Simulation summary

According to DFT (r2SCAN), BaRhH3 [C2221] has a density-of-states mass of conduction electrons of 1.0 m0, a NC (300 K) of 2.6e+19 cm⁻³, an energy separation between the two lowest conduction bands of 0.38 eV, a mh of 0.86 m0, a hole density-of-states effective mass of 3.0 m0 and a Nv at 300 K of 1.3e+20 cm⁻³.
At the DFT (r2SCAN) level, ScHfTi [No. 187] shows a real part of the dielectric function at 633 nm of 7.9 and an Im(ε) at 633 nm of 26.
At the DFT (r2SCAN) level, Ag6ZnIn [P4/mmm] shows an imaginary part of the interband dielectric function at 0.5 eV of 83, an imaginary part of the interband dielectric function at 0.75 eV of 30, an imaginary part of the interband dielectric function at 1 eV of 12, an imaginary part of the interband dielectric function at 1.25 eV of 6.7, an imaginary part of the interband dielectric function at 1.5 eV of 7.6 and an imaginary part of the interband dielectric function at 2 eV of 7.6.
According to r2SCAN shifted to the HSE06 gap, SrAg2GeSeS3 [No. 1] has a theoretical absorption onset relative to the band gap of 1.36 eV, a photon energy at which the direct absorption coefficient reaches 10 μm⁻¹ of 3.27 eV, an optical absorption coefficient for vertical transitions at a wavelength of 589 nm of 0.28 per μm and an ideal solar cell efficiency for a 0.5 μm thick absorber with direct absorption only of 8.0 %.
At the DFT (r2SCAN) level, Ca3Au2 [R-3] shows a N(EF) of 0.53 per eV per atom.
According to DFT (r2SCAN), CsRb3Cd2Pb2 [Pm] has a per-atom electron population of the occupied Pb(6s) states of 1.8, a band center ε_6s − E_VBM of occupied Pb states of -7.93 eV, a per-atom electron population of the occupied Pb(6p) states of 3.9 and a band center ε_6p − E_VBM of occupied Pb states of -0.93 eV.
At the r2SCAN+rVV10 level, Sn2TaSe6 [No. 12] shows a reflectance at a wavelength of 450 nm of 31 %, a reflectance at a wavelength of 550 nm of 33 %, a reflectance at a wavelength of 633 nm of 38 % and a reflectance at a wavelength of 650 nm of 38 %.
According to r2SCAN+rVV10, C14H20MnN2O10 [No. 2] has a compression modulus of 21 GPa.
According to r2SCAN+rVV10, Cs2Hg3S4 [No. 72] has a mean atomic volume of 29.0 Å3/atom. Experiment gives it a volume of 29.19 Å³/atom (293 K, diffraction).
According to DFT (r2SCAN), SrPd2SnSi [No. 129] has an orbital-resolved DOS at EF for Sr 4d (eV⁻¹ per Sr atom) of 0.46, an orbital-resolved DOS at EF for Pd 4d (eV⁻¹ per Pd atom) of 0.27, an orbital-resolved DOS at EF for Sn 5s (eV⁻¹ per Sn atom) of 0.059, an orbital-resolved DOS at EF for Sn 5p (eV⁻¹ per Sn atom) of 0.42 and an orbital-resolved DOS at EF for Si 3p (eV⁻¹ per Si atom) of 0.65.
According to DFT (r2SCAN), Pd2Au6Ga [No. 2] has an imaginary part of the interband dielectric function at 3 eV of 9.7 and an imaginary part of the interband dielectric function at 5 eV of 5.9.
At the DFT (r2SCAN) level, Mn3Ni [Pmmn] shows a N(EF) of 0.29 per eV per atom.
At the DFT (r2SCAN) level, Au6GaAl3 [No. 11] shows a formation enthalpy of -0.28 eV/atom.
At the DFT (r2SCAN) level, NbIr8 [No. 139] shows a Fermi-level density of states g(EF) in the presence of SOC of 0.79 per eV per atom and an E_coh with spin-orbit coupling of 6.64 eV/atom.
At the DFT (r2SCAN) level, La2IrAu3Ge4 [No. 99] shows an orbital-resolved DOS at EF for La 5d (eV⁻¹ per La atom) of 0.41, an orbital-resolved DOS at EF for La 4f (eV⁻¹ per La atom) of 0.096, an orbital-resolved DOS at EF for Ir 5d (eV⁻¹ per Ir atom) of 0.31, an orbital-resolved DOS at EF for Au 5d (eV⁻¹ per Au atom) of 0.094, an orbital-resolved DOS at EF for Ge 4s (eV⁻¹ per Ge atom) of 0.045 and an orbital-resolved DOS at EF for Ge 4p (eV⁻¹ per Ge atom) of 0.30.
At the DFT (r2SCAN) level, Ni12CuGa3 [No. 123] shows a N(EF) of 0.64 per eV per atom.
According to DFT (r2SCAN), PdHfF6 [No. 225] has a density-of-states mass of conduction electrons of 41 m0, a NC (300 K) of 6.6e+21 cm⁻³, a gap to the next-higher conduction band in the same spin channel of 0.00 eV, a mh of 25 m0, a hole density-of-states effective mass of 44 m0 and a Nv at 300 K of 7.4e+21 cm⁻³.
At the r2SCAN+U level, LiPbMnO4 [No. 74] shows a Bader volume averaged over Li sites of 3.6 Å^3, a Bader volume averaged over Pb sites of 13.9 Å^3, a Bader volume averaged over Mn sites of 8.2 Å^3 and a Bader volume averaged over O sites of 15.4 Å^3.
At the DFT (r2SCAN) level, TaPt6Cu5 [No. 65] shows a mean atomic volume of 13.9 Å3/atom.
At the r2SCAN shifted to the HSE06 gap level, Rb2CaThO4 [No. 10] shows a RI (long-wavelength limit) of 1.81, an ion-clamped dielectric constant of 3.26, an index of refraction at 589 nm of 1.83, an optical birefringence (λ → ∞) of 0.064, an optical birefringence at 589 nm of 0.069 and a νd of 42.
At the DFT (r2SCAN) level, LaB6 [No. 221] shows an imaginary part of the interband dielectric function at 3 eV of 5.3 and an imaginary part of the interband dielectric function at 5 eV of 9.7.
According to r2SCAN+rVV10, BaAgCdCl6 [No. 5] has a closest Ag–Cl contact distance of 2.46 Å, a closest Cd–Cl contact distance of 2.54 Å and a closest Ba–Cl contact distance of 3.05 Å.
According to DFT (r2SCAN), Ti4Fe2O [No. 227] has a net magnetization of 0.20 μB per atom.
At the DFT (r2SCAN) level, Sr4Pt2Au [No. 166] shows a per-atom electron population of the occupied Pt(5d) states of 9.6, an occupied Pt 5d band centre relative to EF of -2.77 eV, a per-atom electron population of the occupied Au(5d) states of 9.9 and an occupied Au 5d band centre relative to EF of -4.84 eV.